Simulation summary

Q: What does DFT-PBEsol give for the V(Ni) (q = 0) defect in monoclinic intermetallic Ag₂Cu₃NiSn₂ [Pm, #6] (32-atom supercell)?
A: The density of states within about 0.4 eV of the Fermi level is 0.360 states/eV per atom.

Q: What does DFT-HSE06 give for the (100) face of tetragonal sodium gold oxide (Na₃AuO₂) [P4₂/mnm, #136] (thickness t = 14.5 Å)?
A: The electron affinity is 1.75 eV.

Q: What does HSEsol give for the (110) tetragonal ordered W₀.₅Mo₀.₅Ge₂ surface [P4/mmm, #123] (thickness t = 7.0 Å) (remark: doubtful: it includes the strain energy of another functional's geometry)?
A: The surface energy is 2.21 J/m².

Q: What does DFT-HSE06 give for Pb substituting for Sr in SrGd2O4 [Fd-3m] (1 in 4)?
A: The computed widest gap near the Fermi level is 4.026 eV, the computed gap between filled and empty levels is 4.026 eV, the net spin moment of the cell is 56 μB and the largest spin moment on one atom is 6.841 μB.

Q: What does DFT-HSE06 give for Ni substituting for Cu (next to 8 Al and 3 Co) in IrCoCu2Al6 [P3m1] (25% Ni)?
A: The density of states within about 0.4 eV of the Fermi level is 0.246 states/eV per atom.

Task: estimate the DFT (LDA) result for a neutral H interstitial in Sr5Sn3 [Fmmm] (32-atom cell, Sn-rich) (remark: doubtful: it includes the strain energy of another functional's geometry).
Answer: formation energy -0.99 eV

Q: What does WC give for monoclinic barium silver chromium telluride (BaAgCrTe₃) [P2₁/m, #11]?
A: The magnetic moment is 0.50 μB per atom.

Task: estimate the r²SCANh result for the N(O) defect (2-fold site) in orthorhombic manganese(II) selenate (MnSeO₄) [Pnma, #62] (N doping level: 3.12%) (remark: not the ground state).
Answer: computed widest gap near the Fermi level 1.444 eV, computed gap between filled and empty levels 1.444 eV, net spin moment of the cell 39 μB and largest spin moment on one atom 4.605 μB

Task: estimate the DFT-HSE06 result for a (110) film of magnesium dicarbide (MgC₂) (t ≈ 14 Å, outermost C atoms replaced with Ge).
Answer: computed smallest direct gap 2.907 eV

Task: estimate the r²SCAN+D3(BJ) result for monoclinic LiH₄PCO₃ [P2₁/c, #14] (remark: doubtful: the cell isn't fully relaxed).
Answer: volume 9.6 Å³ per atom
In experiments on it, the volume is 9.95 Å³/atom (85 K, diffraction).

Task: estimate the DFT-r2SCAN result for the (001) orthorhombic intermetallic SrZnGa₂ surface [Cmcm, #63] (thickness t = 13.4 Å).
Answer: density of states within about 0.2 eV of the Fermi level 0.436 states/eV per atom

Task: estimate the r²SCAN+D3(BJ) result for tetragonal thorium nitride iodide (ThNI) [P4/nmm, #129].
Answer: volume 26.2 Å³ per atom

Task: estimate the r²SCAN+rVV10 result for the Bi(Sn) defect (site 2 of 3) in hexagonal intermetallic CaNb₆Sn₆ [P6/mmm, #191] (on 1 of 18 sublattice sites).
Answer: substitution energy 0.32 eV

Task: estimate the DFT-r2SCAN result for the (001) face of orthorhombic tantalum nickel germanide (TaNiGe) [Pnma, #62] (thickness t = 14.2 Å).
Answer: mean distance to the nearest neighbour 2.450 Å, distance between the film's outermost nuclei 13.14 Å and shortest distance between two atoms 2.332 Å

Q: What does DFT-r2SCAN give for the V(Mg) (q = 0) defect (6-fold site) in rhombohedral intermetallic Ba₆Mg₇ [R3̄m, #166] (26-atom supercell)?
A: The mean outward shift of the defect site's first shell of neighbours is 0.035 Å and the largest shift of a host atom is 0.117 Å.

Q: What does r²SCAN+SOC give for the (311) surface of purple plague (AuAl2) [Fm-3m] (9.1 Å film)?
A: The work function is 4.69 eV.

Q: What does DFT-PBEsol give for the (100) monoclinic intermetallic TiPd₂Au₄ surface [C2/m, #12] (thickness t = 9.0 Å)?
A: The computed band gap is 0.00 eV.

Q: What does rMS-RPBEl give for the (112̄0) trigonal ordered Cd₀.₂₅Zn₀.₇₅Se₀.₅Te₀.₅ surface [P3m1, #156] (thickness t = 10.5 Å) (remark: doubtful: it includes the strain energy of another functional's geometry)?
A: The surface energy is 0.05 J/m².

Q: What does optB88-vdW give for the (100) orthorhombic iron disulphide surface (thickness t = 11.0 Å) (remark: doubtful: it includes the strain energy of another functional's geometry)?
A: The surface energy is 2.10 J/m².

Task: estimate the HSE12 result for the V(Te) (q = 0) defect (site 3 of 3) in rhombohedral Cd₇S₃SeTe₃ [R3m, #160] (42-atom supercell).
Answer: computed widest gap near the Fermi level 1.230 eV and computed gap between filled and empty levels 1.230 eV

Task: estimate the PBEsol+DMFT result for the Pt(Ni) defect in hexagonal iron nickel arsenide (FeNiAs) [P6̄2m, #189] (on 1 of 9 sublattice sites) (remark: not the ground state).
Answer: largest lasting moment of a d shell in the paramagnet 1.675 μB and largest instantaneous moment of a d shell 2.249 μB

Q: What does DFT-PBEsol give for the (100) face of monoclinic gallium orthotantalate (GaTaO₄) [C2/m, #12] (thickness t = 6.0 Å)?
A: The surface energy is 1.86 J/m².

Q: What does DFT-r2SCAN give for the W(Ti) defect in L12 titanium trialuminide (W doping level: 12.5%)?
A: The lattice constant a is 3.949 Å, the mean distance from the doped site to its 12 nearest neighbours is 2.785 Å and the change in volume per atom is -0.516 %.

Q: What does DFT-PBEsol give for the Hᵢ (q = 0) defect in monoclinic nickel monoboride (NiB) [C2/c, #15] (in the boron-rich limit, using a cell of 32 atoms)?
A: The formation energy is 1.06 eV.

Q: What does DFT-PBEsol give for Ag2CO3 [P-6]?
A: The computed widest gap near the Fermi level is 0.561 eV and the computed gap between filled and empty levels is 0.561 eV.
In experiments on Ag2CO3 (P21/m), the optical gap is 2.36 eV (from a Tauc plot for an indirect gap, at an unstated temperature, by diffuse reflectance, on a powder).

Task: estimate the DFT-PBEsol result for the Mo(Pd) (q = 0) defect in cubic intermetallic Ti₂MoPd [Fm3̄m, #225] (32-atom supercell).
Answer: density of states within about 0.4 eV of the Fermi level 0.711 states/eV per atom

Task: estimate the DFT-r2SCAN result for trigonal cesium potassium sodium phosphide (CsKNaP) [P3̄m1, #164] (remark: doubtful).
Answer: hole mass (harmonic mean over directions) 1.281 m_e

Q: What does DFT-r2SCAN give for orthorhombic ZrSeS [Imma, #74]?
A: The density is 4.438 g/cm³, the mean distance to the nearest neighbour is 2.614 Å, the lattice constant a is 7.462 Å, the lattice constant b is 7.656 Å, the lattice constant c is 10.60 Å and the mean distance from S to its 3 nearest neighbours is 2.574 Å.

Q: What does DFT-PBEsol give for the Te(Sb) defect (site 4 of 4) in rhombohedral ordered In₀.₆₂₅Al₀.₃₇₅As₀.₅Sb₀.₅ [R3m, #160] (on 1 of 12 sublattice sites) (remark: doubtful: it relaxed to a cell whose proportions differ from the given one's by over 8%)?
A: The substitution energy is 0.21 eV.

Task: estimate the DFT-r2SCAN result for the Vac(Tl) (q = 0) defect in cubic silver thallium vanadium fluoride (AgTlVF₆) [F4̄3m, #216] (relative to the pure elements, supercell of 36 atoms).
Answer: formation energy 1.51 eV

Task: estimate the DFT-PBEsol result for the Ag(In) defect in hexagonal intermetallic CePd₂In [P6₃/mmc, #194] (on 1 of 8 sublattice sites).
Answer: substitution energy 0.95 eV

Q: What does DFT-HSE06 give for the Rh(Co) defect in hexagonal intermetallic Sc₃CoIn [P6₃/mmc, #194] (on 1 of 6 sublattice sites)?
A: The substitution energy is -1.68 eV.